Calculated properties

1. monoclinic Cu2GeS3 (Cc): OFR2 orientation-averaged shear modulus G 34.8 GPa, tensile modulus (isotropic) 91.4 GPa, orientation-averaged Poisson's ratio 0.313, elastic constant C11 141 GPa, elastic constant C12 57.4 GPa, elastic constant C13 49.3 GPa
2. TbVO4 (I41/amd): RPBE orientation-averaged shear modulus G 45.9 GPa, tensile modulus (isotropic) 121 GPa, orientation-averaged Poisson's ratio 0.321, elastic constant C11 198 GPa, elastic constant C12 36.5 GPa, elastic constant C13 75.3 GPa [measured: C11 = 240 GPa, C12 = 55 GPa]
3. rutile ZnF2 (P42/mnm, No. 136): AM05 orientation-averaged shear modulus G 36.6 GPa, tensile modulus (isotropic) 98.3 GPa, orientation-averaged Poisson's ratio 0.342, elastic constant C11 121 GPa, elastic constant C12 85.5 GPa, elastic constant C13 88.0 GPa [measured: shear modulus = 39.4 GPa, Poisson's ratio = 0.341 (rutile, 298 K, Hill average of single-crystal constants, ultrasonic pulse), C11 = 125.5 GPa, C12 = 91.8 GPa, C13 = 83 GPa]
4. cubic CdTe: vdW-DF-cx orientation-averaged shear modulus G 13.0 GPa, tensile modulus (isotropic) 35.1 GPa, orientation-averaged Poisson's ratio 0.354, elastic constant C11 50.1 GPa, elastic constant C12 35.0 GPa, elastic constant C13 35.0 GPa [measured: shear modulus = 14.2 GPa, Young's modulus = 37 GPa (zincblende), Poisson's ratio = 0.41 (zincblende), C11 = 53.51 GPa (zincblende, 298 K), C12 = 36.5 GPa (single crystal, 293 K, ultrasonic)]
5. cubic CdF2: vdW-DF-cx orientation-averaged shear modulus G 30.5 GPa, tensile modulus (isotropic) 83.4 GPa, orientation-averaged Poisson's ratio 0.367, elastic constant C11 178 GPa, elastic constant C12 67.6 GPa, elastic constant C13 67.6 GPa [measured: shear modulus = 33.01 GPa (fluorite, 295 K, Hill average of single-crystal constants, ultrasonic pulse), Poisson's ratio = 0.36 (fluorite, 295 K, Hill average of single-crystal constants, ultrasonic pulse), C11 = 184 GPa (fluorite, single crystal, 295 K), C12 = 67 GPa (cubic)]
6. Mg3Al2Si3O12 (Ia-3d, No. 230): vdW-DF2 orientation-averaged shear modulus G 75.5 GPa, tensile modulus (isotropic) 194 GPa, orientation-averaged Poisson's ratio 0.282, elastic constant C11 254 GPa, elastic constant C12 94.7 GPa, elastic constant C13 94.7 GPa [measured: shear modulus = 92 GPa (pyrope garnet), Poisson's ratio = 0.27 (pyrope, 298 K), C11 = 296.2 GPa (garnet, Brillouin scattering), C12 = 111.1 GPa (single crystal, Brillouin spectroscopy)]
7. Mo (Im-3m, No. 229): LAK orientation-averaged shear modulus G 119 GPa, tensile modulus (isotropic) 307 GPa, orientation-averaged Poisson's ratio 0.294, elastic constant C11 459 GPa, elastic constant C12 144 GPa, elastic constant C13 144 GPa [measured: shear modulus = 126 GPa (bcc), Young's modulus = 330 GPa (annealed), Poisson's ratio = 0.307, C11 = 460 GPa (single crystal, 293 K, ultrasonic), C12 = 176 GPa (single crystal, 293 K, ultrasonic)]
8. orthorhombic CaSnO3: r²SCAN0 orientation-averaged shear modulus G 97.4 GPa, tensile modulus (isotropic) 248 GPa, orientation-averaged Poisson's ratio 0.273, elastic constant C11 329 GPa, elastic constant C12 112 GPa, elastic constant C13 132 GPa [measured: shear modulus = 89.3 GPa (powder, ultrasonic interferometry)]
9. YAB (YAl3(BO3)4): PBEsol orientation-averaged shear modulus G 84.0 GPa, tensile modulus (isotropic) 221 GPa, orientation-averaged Poisson's ratio 0.313, elastic constant C11 397 GPa, elastic constant C12 205 GPa, elastic constant C13 97.2 GPa [measured: C11 = 404.7 GPa (295 K, ultrasonic pulse-echo), C12 = 211.4 GPa (295 K, ultrasonic pulse-echo), C13 = 97.5 GPa (295 K, ultrasonic pulse-echo)]
10. marshite (CuI): SCAN orientation-averaged shear modulus G 16.6 GPa, tensile modulus (isotropic) 44.2 GPa, orientation-averaged Poisson's ratio 0.330, elastic constant C11 56.1 GPa, elastic constant C12 36.9 GPa, elastic constant C13 36.9 GPa [measured: C11 = 45.1 GPa (sphalerite), C12 = 30.7 GPa (sphalerite)]
11. hcp Hf: r²SCAN+rVV10 orientation-averaged shear modulus G 62.8 GPa, tensile modulus (isotropic) 159 GPa, orientation-averaged Poisson's ratio 0.265, elastic constant C11 196 GPa, elastic constant C12 73.8 GPa, elastic constant C13 66.7 GPa [measured: shear modulus = 56 GPa (293 K), Young's modulus = 141 GPa (hcp), Poisson's ratio = 0.26 (293 K), C11 = 189.1 GPa (hcp, single crystal, 73 K, contains 4.1 mass% Zr), C12 = 77.2 GPa (single crystal, 300 K), C13 = 66.1 GPa (hcp, single crystal, 298 K, contains 4.1 mass% Zr)]
12. Nb2CAs MAX phase: revPBE+D3 orientation-averaged shear modulus G 135 GPa, tensile modulus (isotropic) 339 GPa, orientation-averaged Poisson's ratio 0.254, elastic constant C11 362 GPa, elastic constant C12 116 GPa, elastic constant C13 189 GPa
13. AlTi4N3 (P63/mmc, No. 194): LAK orientation-averaged shear modulus G 163 GPa, tensile modulus (isotropic) 388 GPa, orientation-averaged Poisson's ratio 0.192, elastic constant C11 429 GPa, elastic constant C12 106 GPa, elastic constant C13 107 GPa [measured: shear modulus = 127 GPa (polycrystal, less than 1 vol% TiN), Young's modulus = 310 GPa, Poisson's ratio = 0.22]
14. rocksalt YbS: PBE orientation-averaged shear modulus G 50.1 GPa, tensile modulus (isotropic) 118 GPa, orientation-averaged Poisson's ratio 0.179, elastic constant C11 161 GPa, elastic constant C12 11.6 GPa, elastic constant C13 11.6 GPa
15. rutile NiF2: r²SCAN+U orientation-averaged shear modulus G 43.1 GPa, tensile modulus (isotropic) 116 GPa, orientation-averaged Poisson's ratio 0.345, elastic constant C11 146 GPa, elastic constant C12 119 GPa, elastic constant C13 96.0 GPa [measured: shear modulus = 45.2 GPa (single crystal, Voigt-Reuss-Hill average of measured single-crystal constants), Poisson's ratio = 0.331 (rutile, 300 K, Hill average from single-crystal elastic constants, ultrasonic pulse), C11 = 145 GPa (300 K, ultrasonic pulse superposition), C12 = 110.4 GPa (300 K, ultrasonic pulse superposition), C13 = 90.9 GPa (300 K, ultrasonic pulse superposition)]
16. rocksalt HfN: vdW-DF3-opt2 orientation-averaged shear modulus G 160 GPa, tensile modulus (isotropic) 405 GPa, orientation-averaged Poisson's ratio 0.263, elastic constant C11 628 GPa, elastic constant C12 114 GPa, elastic constant C13 114 GPa [measured: shear modulus = 141 GPa (isotropic average), Young's modulus = 411 GPa (rock salt), Poisson's ratio = 0.28 (sound velocity), C11 = 679 GPa (rock salt), C12 = 119 GPa (rock salt)]